DFT (LDA) predicts that trigonal SiGeBi2Te6 in No. 157 has a volume of 32 Å³/atom. SevenNet-0 (machine-learned potential) gives monoclinic AlGaSeSTe in No. 9 a volume of 29 Å³/atom. r2SCAN+D3(BJ) predicts that tetragonal ScTi4In5 in No. 123 has a volume of 19 Å³/atom. DFT (r2SCAN) gives Ti5Se3S in Cm a volume of 18 Å³/atom. PET-MAD-S 1.6 (machine-learned potential) gives body-centered tetragonal indium (remark: doubtful: it relaxed to a cell whose proportions differ from the given one's by over 8%) a volume of 26 Å³/atom. When it is measured, the volume is 26.14 Å³/atom (diffraction). MACE-MPA-0 (machine-learned potential) predicts that CoCuAl2 in Cmme has a volume of 12 Å³/atom. PET-MAD-S 1.6 (machine-learned potential) gives trigonal MgCd2S2Te in No. 156 a volume of 28 Å³/atom. DFT (r2SCAN) predicts that cubic BaCaAu2 in No. 225 has a volume of 28 Å³/atom. MACE-MPA-0 (machine-learned potential) predicts that monoclinic KScTeS in No. 12 has a volume of 29 Å³/atom. SevenNet-0 (machine-learned potential) predicts that trigonal Pd2NiTe6 in No. 162 has a volume of 25 Å³/atom. MACE-MPA-0 (machine-learned potential) predicts that ZnAlNO in Pca21 has a volume of 11 Å³/atom. PET-OMAD-S+D3(BJ) (machine-learned potential) gives monoclinic MgCu2SiSTe3 in No. 8 a volume of 24 Å³/atom.